First-principles data

According to DFT (PBEsol), Ag4AlGa3S8 (C2) has an electron effective mass of 0.15 electron masses.

At the r2SCAN meta-GGA level, tetragonal La2AsBi (P4/mmm) shows a density of states within about 0.2 eV of the Fermi level of 0.055 states/eV per atom, a shear modulus (Hill average) of 36.11 GPa, a Young's modulus (Hill average) of 90.04 GPa, an elastic constant C11 of 104.8 GPa, an elastic constant C12 of 53.29 GPa and an elastic constant C13 of 19.64 GPa.

According to MACE-MPA-0 (machine-learned potential), rhombohedral InBiS2 (R-3m) has a lowest optical phonon at the zone centre (negative if imaginary) of 37.96 cm⁻¹.

According to r2SCAN+rVV10, V2MoS2Se4 (P3m1) has a magnetic moment of 0.22 μB per atom.

According to DFT (PBEsol), NbFeIrNi (Pmmm) (-1.5% biaxial strain in the (001) plane) has a density of states within about 0.2 eV of the Fermi level of 0.657 states/eV per atom, a mean Fermi velocity of 3.490 10⁵ m/s, a spin polarisation near the Fermi level of -36.09 %, a largest spin moment on one atom of 1.603 μB, an orbital moment of the most magnetic element of 0.068 μB and an energy relative to the unstrained cell of 7.377 meV/atom.

According to r2SCAN+rVV10, trigonal Sn3Br4I2 (P-3m1) (under biaxial strain of -2% in the (0001) plane) has an electron effective mass of 0.50 electron masses.

At the r2SCAN meta-GGA level, monoclinic TiVRh (P2/c) shows a computed band gap of 0.00 eV.

At the r2SCAN meta-GGA level, monoclinic Sr2Fe2BiAsN (Cm) (remark: doubtful: it includes the strain energy of another functional's geometry) shows a formation energy of -0.62 eV per atom.

At the r2SCAN+D3(BJ) level, trigonal Hf3Pt2S7Se3 (P3m1) shows a formation energy of -1.25 eV per atom.

According to SevenNet-0 (machine-learned potential), hexagonal InNi5 (P-62m) has an elastic constant C44 of 55.83 GPa, a Poisson's ratio (Hill average) of 0.350, a longitudinal speed of sound in a polycrystal of 4.865 km/s, a transverse speed of sound in a polycrystal of 2.338 km/s and an elastic Debye temperature of 339.7 K.

At the DFT (PBEsol) level, wurtzite AlP (P63mc) (-1.5% biaxial strain in the (0001) plane) shows a static dielectric constant of 10.5. As measured, unstrained AlP (F-43m) has a static permittivity of 9.8 (compilation).

At the DD-r2SCANH level, monoclinic C5H8F4N2O (C2/c) (under biaxial strain of +1.5% in the (001) plane) shows a computed band gap of 9.42 eV.